According to r2SCAN+rVV10, Hf₂NF₂ (space group P3̄m1) has a magnetic moment per atom of 0.00 Bohr magnetons per atom.

According to GGA-PBEsol, CaYAlSi (space group Amm2) has a V/N of 23.7 Å^3/atom.

At the GGA-PBEsol level, Sc₂NiGe₆ (space group Cmmm) (compare: mixture) shows a GGA-PBEsol atomic volume of 16.86 Å^3/atom and an E_f (PBEsol) of -0.526 eV/atom.

According to r2SCAN+rVV10, zinc phosphorus trisulfide (space group C2/c) has a barrier height for layer gliding of 0.58 meV/Å^2 and an interlayer sliding barrier (at the harder gap if there are two) of 0.58 meV/Å^2.

At the r2SCAN+rVV10 level, a (011) slab of Sc₂TeS₂ (space group Immm) shows a surface formation energy of 0.51 J/m^2.

At the RPBE level, a (32̄1̄2) slab of Ti₆TaC₇ (space group R3̄) (slab: large) shows a ΔE_H (RPBE) of -0.28 eV.

According to r²SCAN, lithium calcium phosphate (space group I4̄) has a mass per unit volume of 2.96 g/cm^3, an energy above the convex hull of competing phases of 44 meV per atom and a cohesive energy of the solid of 5.50 eV/atom.

At the r²SCAN level, a (0001) slab of Au₂TlAl₃ (space group R3̄m) shows a work function φ of 3.85 eV.

At the r²SCAN level, Fe₂Pd₂Pt (space group P4/m) shows a V/N of 14.1 Å^3/atom.

At the r²SCAN level, Ag₂In₈As₇Te₃ (space group Cm) shows a magnetic moment per atom of 0.00 Bohr magnetons per atom.

At the HSE06 level, La₃AsS₃ (space group R3c) shows a calculated band-gap energy of 1.45 eV.

At the r²SCAN level, a (010) slab of LAMOX (space group P1) shows a surface formation energy of 0.48 J/m^2.

At the the study of a defect (r2SCAN+rVV10, against HSE06's band edges) level, a hydrogen interstitial in AgCdAlTe₃ (space group Cm) shows a ΔH_f of the defect at E_F = E_VBM + E_g/2 in its most favorable growth limit of 1.37 eV.

At the r²SCAN level, a (121) slab of TlPd₂O₄ (space group I4₁/a) shows a surface formation energy of 1.29 J/m^2.

At the r²SCAN level, antiperovskite Na₃OCl shows a V/N of 17.8 Å^3/atom. In experiments on it, the volume is 18.18 Å³/atom (diffraction).

At the r²SCAN level, a (110) slab of RaRh₂P₄ (space group I4/mmm) shows a surface formation energy of 0.60 J/m^2.